MgTiBr$_6$ (R-3) by DFT-r2SCAN → m$_h$* (harmonic average over directions) 0.665 m₀, G$_{Hill}$ 18.96 GPa, Hill Young's modulus E$_H$ 45.78 GPa, elastic stiffness c11 45.83 GPa, elastic stiffness c12 8.98 GPa
PtSiS (Pca2$_1$) by GLLB-SC → conduction-band effective mass 0.27 m₀
Ti2TaMoC3 (P-1), P-1 order with 60% unlike pairs by DFT (LDA) (remark: doubtful: it includes the strain energy of another functional's geometry) → energy relative to the P-1 ordering with 80% unlike pairs -3.962 meV atom⁻¹
Mg$_7$Ga (P-6m2) by OFR2 → formation energy per atom -0.02 eV atom⁻¹
α-tin(II) selenide, +2.4% shear strain between [100] and [010] by DFT-HSE06 → calculated band gap E$_g$ 1.11 eV [lab value: unstrained SnSe (orthorhombic GeS type, Pnma): band gap = 0.9 eV]
HfZrTaSe$_6$ (Cm), on the lattice of HfZrTaS6 by HISS → electronic density of states near the Fermi level (within about 0.2 eV) 0.212 states/eV per atom
La₃CeCu₂O₈ (#38), at 2 GPa by DFT-PBEsol → magnetic moment per atom 0.00 μB/atom
Mn$_2$Ga$_5$ (P4/mbm), +3.6% biaxial strain in the (110) plane by MACE-MPA-0 (machine-learned potential) → volume per atom 15.9 Å³ per atom [lab value: unstrained Mn2Ga5 (P4/mbm): volume = 15.19 Å³/atom (293 K, diffraction)]